| Crystal | Symmetry | System | Method | Remark | Result | lab value |
|---|---|---|---|---|---|---|
| Y₆SbAs₃Se₂ | #5 | - | r2SCAN | - | softest optical mode frequency at q = 0 (negative if unstable) 91.75 cm⁻¹ | - |
| CuAu-ordered copper thiogallate | #115 | - | WC | - | calculated lowest direct band-gap energy E_dir 0.427 eV | CuGaS2 (chalcopyrite, I-42d): band gap = 2.44 eV |
| CdO₂ (cadmium peroxide) | #205 | at the lattice parameters of MgO₂ | HSE06 | - | calculated lowest direct band-gap energy E_dir 4.051 eV | - |
| Mg-La-Pd compound Mg₂La₂Pd | #139 | (001) plane strained biaxially by +1.5% | r²SCAN+SOC | doubtful | DOS within ~0.2 eV of EF 0.737 states/eV per atom | - |
| HfZr3C2N2 | Cmmm | - | BEEF-vdW | - | V/N 12.5 A^3/atom | - |
| Zr3Pt3GeSi2 | Imm2 | - | optB88-vdW | doubtful | electron effective mass m* 1.15 mₑ | - |
| Cu-Al compound Cu₂Al₇ | #162 | - | PET-OMat-S (machine-learned potential) | - | E_f -0.05 eV/atom | - |
| ilmenite-type ZnSiO3 | R-3 | at 2.5 GPa | r²SCAN+D3(BJ) | - | εs 11.6 | - |
| NaSbTe₂ | #12 | - | r2SCAN | doubtful | εs 72.8 | - |
| tin silicide SnSi₂ | #156 | (0001) plane strained biaxially by +3.6% | HSE06 | - | calculated bandgap energy 0.35 eV | - |
| silver cadmium oxide Ag₂CdO₄ | #88 | - | PET-OMat-S+D3(BJ) (machine-learned potential) | - | elastic stiffness constant C44 40.01 GPa; VRH Poisson's ratio 0.332; longitudinal sound velocity vl (polycrystalline) 4.763 km/s; transverse elastic wave velocity in the polycrystal 2.388 km/s; ΘD (elastic) 343.2 K | - |
| H₂InBr₅ | #1 | - | rev-vdW-DF2 | - | reciprocal of the direction-averaged inverse hole effective mass 1.251 mₑ | - |
| AlNH₂ | #8 | - | RS-DDH | - | calculated bandgap energy 6.64 eV | - |
| InSbO₂ | #166 | - | LDA | - | V/N 15.8 A^3/atom | - |
| MnGa2Se4 | I-4 | - | r²SCANh | - | calculated bandgap energy 2.20 eV | band gap = 2.5 eV (single crystal, 298 K, optical absorption edge) |
| Mg-Mn-Fe-Pt compound Mg₃Mn₂FePt₆ | #65 | - | PBEsol | not the ground state; doubtful: it relaxed to a cell whose proportions differ from the given one's by over 8% | V/N 14.7 A^3/atom | - |
| Mg-Pd compound MgPd₅ | #65 | (001) plane strained biaxially by +2.4% | PET-MAD-S 1.6 (machine-learned potential) | without LO-TO splitting | highest phonon wavenumber at q = 0 (without LO–TO splitting) 262 cm⁻¹ | - |
| chalcopyrite CuGaTe2 | I-42d | -0.75% uniaxial strain along [001] | PBEsol | without LO-TO splitting | highest phonon wavenumber at q = 0 (without LO–TO splitting) 206 cm⁻¹ | - |
| Pt₃TeS₂Se₃ | #8 | under uniaxial strain of -3% in the [010] direction, other dimensions fixed | r²SCAN+D3(BJ) | - | DOS within ~0.2 eV of EF 0.096 states/eV per atom; E_strain 11.16 meV per atom; longitudinal stress in uniaxial tension (+) or compression (−) -5.742 GPa | - |
| Mg₂Ni₄AsP₃ | #38 | sheared by +5.4% between the [100] and [001] axes | r2SCAN | - | DOS within ~0.2 eV of EF 0.421 states/eV per atom; E_strain 3.941 meV per atom; shear stress τ 1.746 GPa | - |
| Sr-La-Ag-Ga compound SrLaAg₂Ga₂ | #164 | - | HSE12 | doubtful: it relaxed to a cell whose proportions differ from the given one's by over 8% | V/N 25.4 A^3/atom | - |
| ordered Ga₀.₈Al₀.₂N | #119 | under an applied pressure of 2 GPa | GFN1-xTB (tight binding) | - | V/N 12.5 A^3/atom | - |
| Zn3AsCl3 | Pm | - | WC | - | reciprocal of the direction-averaged inverse hole effective mass 0.288 mₑ | - |
| strontium hafnium nitride SrHfN₂ | #166 | at the lattice parameters of CaHfN₂ | r2SCAN | - | average nearest-neighbor distance ⟨dNN⟩ 2.280 Å; mean distance between the strontium site and the 6 closest atoms 2.522 Å | - |
| titanium niobium silicide TiNbSi | #107 | - | HSE06 | - | calculated bandgap energy 0.00 eV | - |
| Sr2InO4 | I4/mmm | - | HSE06 | - | B0 108 GPa | - |
| titanium manganese boride Ti₂MnB₆ | #166 | - | LDA | - | magnetic moment 0.24 Bohr magnetons per atom | - |
| TiPtAl | P63/mmc | -1.2% uniaxial strain along [11-20] | PET-MAD-S 1.6 (machine-learned potential) | - | softest optical mode frequency at q = 0 (negative if unstable) 82.05 cm⁻¹ | - |
| Sr2IrCd | Cm | +2.25% biaxial strain in the (001) plane | optB88-vdW | - | calculated bandgap energy 0.00 eV | - |
| B₄P₂AsSb | #160 | - | PBEsol | - | εs 10.5 | - |
| zinc lead telluride ZnPb₃Te₄ | #215 | - | SevenNet-l3i5+D3(BJ) (machine-learned potential) | - | E_f -0.16 eV/atom | - |
| Sr₄SbTe₂Cl | #139 | (100) plane strained biaxially by -2.4% | PBEsol | - | E_strain 11.24 meV per atom; mean in-plane normal stress in the tension-positive convention -2.315 GPa | - |